Computed values

crystal, symmetry, system, theory, remark, result, measured
FeNi2Cu, P4/mmm, -, TM, -, net magnetic moment 0.91 μB per atom, -
SrLaNO, R3m, -, PBEsol, -, volume 17.7 Å³ per atom, -
wurtzite InSb, -, "biaxial ε∥ = -4.5%, (0001) plane", PET-OMAD-S (machine-learned potential), -, volume 32.5 Å³ per atom, unstrained InSb (F-43m): volume = 33.98 Å³/atom (diffraction)
TeS2, R-3m, "biaxial ε∥ = -3%, (0001) plane", HSE06+D3, -, lowest optical phonon at the zone centre (negative if imaginary) -32.83 cm⁻¹, -
FrCuS, Cmcm, -, PBEsol, without LO-TO splitting, highest zone-center phonon frequency 429 cm⁻¹, -
MoIr2Al, P4/mmm, -, PBEsol, -, density of states within about 0.2 eV of the Fermi level 0.302 states/eV per atom; mean Fermi velocity 6.956 10⁵ m/s; shear modulus (Hill average) 169.2 GPa; Young's modulus (Hill average) 425.1 GPa; elastic constant C11 560.4 GPa; elastic constant C12 120.9 GPa, -
ReMo2S3Se2Te, Cm, -, optB88-vdW, doubtful: it includes the strain energy of another functional's geometry, formation energy -0.57 eV per atom, -
ordered Mg0.2Cd0.8Se0.4Te0.6, R3m, -, HSE06, -, calculated band gap 1.23 eV, -
HfGeO4, Cmmm, -, PBEsol, -, mean electron effective mass 0.34 electron masses, -
ordered Ga0.4Al0.6N, R3m, -, PBEsol, without LO-TO splitting, highest zone-center phonon frequency 815 cm⁻¹, -
ordered Cs0.2Rb0.8I0.4Cl0.6, Immm, -, PBEsol, -, bulk modulus 13 GPa, -
Hf4Te3Se, C2, -, optB86b-vdW, -, calculated band gap 0.00 eV, -